{"formula": "WSeS", "sg": "P-3m1", "xc": "HSE06+D3", "volume [Å³ per atom]": 17.8}
{"formula": "LuNaP2S6", "sg": "C2, No. 5", "xc": "r2SCAN+rVV10", "volume [Å³ per atom]": 23.0, "observed": "LuNaP2S6 (P-1): volume 21.83 Å³/atom (298 K, diffraction)"}
{"formula": "Hf4Au3Na5O12", "sg": "Cmcm, No. 63", "xc": "DFT (r2SCAN)", "volume [Å³ per atom]": 13.5}
{"formula": "ordered Rb0.5K0.5YTiSnO6", "sg": "P21, No. 4", "xc": "r2SCAN+rVV10", "volume [Å³ per atom]": 13.1}
{"formula": "ordered Cs0.5Li0.5GaTeS", "sg": "P-1, No. 2", "xc": "r2SCAN+rVV10", "volume [Å³ per atom]": 29.2}
{"formula": "Mg8ThSi7F48", "sg": "R-3", "xc": "DFT (r2SCAN)", "volume [Å³ per atom]": 11.7}
{"formula": "GaCuRb2F6", "sg": "Fm-3m, No. 225", "case": "nonmagnetic calculation", "xc": "r2SCAN+U", "volume [Å³ per atom]": 14.4}
{"formula": "BiAuCu5Ca6P5", "sg": "P-62m, No. 189", "xc": "r2SCANh", "volume [Å³ per atom]": 19.9}
{"formula": "GeSi2N4", "sg": "I-42d", "xc": "DFT (r2SCAN)", "volume [Å³ per atom]": 10.1}
{"formula": "WRe3C2", "sg": "P-6m2", "xc": "DFT (r2SCAN)", "volume [Å³ per atom]": 11.7}
{"formula": "AlMnZr", "sg": "Imma, No. 74", "xc": "DFT (r2SCAN)", "volume [Å³ per atom]": 17.4}
{"formula": "Pd2Te3", "sg": "R-3c, No. 167", "xc": "DFT (r2SCAN)", "volume [Å³ per atom]": 25.0}
{"formula": "MgSrO2", "sg": "Pnma, No. 62", "xc": "DFT (r2SCAN)", "volume [Å³ per atom]": 13.8}
{"formula": "HfNTe", "sg": "P4/nmm, No. 129", "xc": "DFT (r2SCAN)", "volume [Å³ per atom]": 22.4}
{"formula": "SnRh2As", "sg": "P21/c, No. 14", "xc": "r2SCAN+rVV10", "volume [Å³ per atom]": 16.7}
{"formula": "Al3Hf6Ge4Si3Te2", "sg": "I-4m2, No. 119", "xc": "r2SCAN+rVV10", "volume [Å³ per atom]": 18.5}
{"formula": "Cd31TcTe24Se8", "sg": "Cmm2", "xc": "r2SCAN+rVV10", "volume [Å³ per atom]": 32.9}
{"formula": "MoO3", "sg": "C2/c", "xc": "DFT-LDA", "volume [Å³ per atom]": 13.8, "observed": "MoO3 (Pnma): volume 12.69 Å³/atom (diffraction)"}
{"formula": "TiHfN", "sg": "Cmmm, No. 65", "xc": "DFT (r2SCAN)", "volume [Å³ per atom]": 13.8}
{"formula": "CrMgB4", "sg": "Immm, No. 71", "xc": "DFT (r2SCAN)", "volume [Å³ per atom]": 8.5}
{"formula": "MgLuGd3Si3O13", "sg": "P63, No. 173", "xc": "hybrid DFT (HSE06)", "volume [Å³ per atom]": 12.0}
{"formula": "Sb8O11", "sg": "Cm, No. 8", "xc": "r2SCAN+rVV10", "volume [Å³ per atom]": 18.0}
{"formula": "Sr15LaAcHf15O48", "sg": "P1", "xc": "r2SCAN0", "volume [Å³ per atom]": 13.7}
{"formula": "CuGeO3", "sg": "R-3, No. 148", "xc": "r2SCAN+U", "volume [Å³ per atom]": 17.1, "observed": "CuGeO3 (Pmma): volume 11.98 Å³/atom (diffraction)"}